First-principles data

1. Cu₂Ag in P6₃/mmc, no. 194: r2SCAN meta-GGA unit cell dimension a 4.319 Å, length of lattice vector c 5.112 Å, density 9.449 g/cm3, ⟨dNN⟩ 2.514 Å, shortest interatomic distance involving Ag 2.494 Å
2. YPd₂Al in P6₃/mmc, no. 194, (0001) plane strained biaxially by +1%: r2SCAN meta-GGA unit cell dimension a 4.392 Å, length of lattice vector c 9.048 Å, density 7.221 g/cm3, ⟨dNN⟩ 2.711 Å, smallest first-neighbour distance of palladium 2.629 Å, d_max from Pd to its first coordination shell 3.135 Å; vs lab value: unstrained YPd2Al (P63/mmc): a = 4.339, c = 9.105 Å (single crystal, single-crystal X-ray diffraction)